DFT results

- Zr2InAl (P4/mmm), +1% biaxial strain in the (100) plane: PET-MAD-S 1.6 (machine-learned potential) volume 20.8 Å³/atom
- Al2Ni4ZrSc (P-6m2): PBEsol+DMFT largest lasting moment of a d shell in the paramagnet 0.052 μB, largest instantaneous moment of a d shell 1.001 μB, mass enhancement of the quasiparticles 1.108
- BeHg4S4Se (R3m): r2SCAN (remark: doubtful: the gap is so narrow that the bands may be inverted) hole mass (harmonic mean over directions) 0.094 m_e
- Ga2AlPO7 (Cm): r²SCAN+D4 electron effective mass 0.40 m_e
- Al2Ga2N3P (P3m1), +1.6% (0001) biaxial strain: HSE06 calculated band gap 0.00 eV
- TiTaSb (P4/nmm): HSE06 density of states within about 0.2 eV of the Fermi level 0.533 states/eV per atom
- InYSe2 (Amm2): r2SCAN shear modulus (Hill average) 36.29 GPa, Young's modulus (Hill average) 91.02 GPa, Poisson's ratio (Hill average) 0.254, longitudinal speed of sound in a polycrystal 4.218 km/s, transverse speed of sound in a polycrystal 2.422 km/s, elastic Debye temperature 276.6 K
- AgCaSrSb (F-43m): MACE-MPA-0 (machine-learned potential) shear modulus (Hill average) 15.61 GPa, Young's modulus (Hill average) 40.52 GPa, elastic constant C11 59.59 GPa, elastic constant C12 20.20 GPa, elastic constant C44 13.36 GPa, Poisson's ratio (Hill average) 0.297
- Zn2LaP2 (I4/mmm): HSEsol calculated band gap 0.00 eV
- HfCo2Si2 (I4/mmm), +1.5% (100) biaxial strain: HSE06 density of states within about 0.2 eV of the Fermi level 0.290 states/eV per atom, energy relative to the unstrained cell 6.780 meV/atom, mean in-plane stress, positive in tension 5.612 GPa
- HfTe4 (P4/mcc): PET-OMAD-S (machine-learned potential) elastic constant C44 14.17 GPa, Poisson's ratio (Hill average) 0.210, longitudinal speed of sound in a polycrystal 2.961 km/s, transverse speed of sound in a polycrystal 1.793 km/s, elastic Debye temperature 188.5 K
- SrZn3O4 (Pm-3m): PBEsol volume 11.7 Å³/atom
- Fe2O5 (C2/m): PBEsol (remark: not the ground state) density of states within about 0.2 eV of the Fermi level 0.834 states/eV per atom, spin polarisation near the Fermi level 37.60 %, shear modulus (Hill average) 56.48 GPa, Young's modulus (Hill average) 138.5 GPa, largest spin moment on one atom 1.293 μB, Poisson's ratio (Hill average) 0.226
- Hg4MgSe5 (R3m): r2SCAN calculated band gap 0.00 eV
- In2Ni3Ca (P6/mmm): PBEsol formation energy -0.19 eV/atom
- MgAs2 (I4122), at 3 GPa: r2SCAN change in volume -5.993 %
- TiCrAs2 (P-3m1): optPBE-vdW magnetic moment 0.00 μB/atom
- GaCa2Si (Amm2): HSE06 density of states within about 0.2 eV of the Fermi level 0.224 states/eV per atom, mean Fermi velocity 5.721 10⁵ m/s
- AuTa (P4/nmm), superlattice with 4/4 periodicity: LDA density of states within about 0.4 eV of the Fermi level 0.577 states/eV per atom
- ScRuGa (Cmcm): PBEsol bulk modulus 98 GPa
- InTl2ScCl6 (R3), +3% strain applied along the [1-100] axis: LC-ωPBE calculated band gap 8.48 eV
- GaPd2Y3 (P4/mmm): r2SCAN formation energy -0.84 eV/atom
- chalcopyrite silver indium sulfide (I-42d): HSE06 volume 24.8 Å³/atom [lab value: volume = 24.16 Å³/atom (diffraction)]
- MgCd2Zn4O7 (Cm), -0.5% biaxial strain in the (001) plane: HSE06 lowest optical phonon at the zone centre (negative if imaginary) 60.08 cm⁻¹
- MoYN3 (Ama2): HSE06 formation energy -0.93 eV/atom
- Cs2GeCl5Br (I4mm): PBEsol+D3 elastic Debye temperature 171.4 K
- MgZr2ScN (P4/mmm): PBEsol volume 17.9 Å³/atom
- Pt2Mo-type VNi2 (Immm), -1.6% biaxial strain in the (001) plane: PBEsol volume 10.8 Å³/atom [lab value: unstrained VNi2 (Immm): volume = 11.57 Å³/atom (diffraction)]
- Ti2Ag (I4/mmm), -0.5% uniaxial strain along [001]: HSE06 lowest optical phonon at the zone centre (negative if imaginary) 130.3 cm⁻¹
- cadmium cyanamide (I-4m2): HSE06 volume 16.9 Å³/atom [lab value: CdCN2 (R-3m): volume = 13.10 Å³/atom (diffraction)]
- Mg3Sc2Os (P4/mmm): SevenNet-0 (machine-learned potential) (remark: without LO-TO splitting) highest zone-center phonon 243 cm-1
- TaS2IBr (P-1): r²SCAN+D3(BJ) electron effective mass 1.20 m_e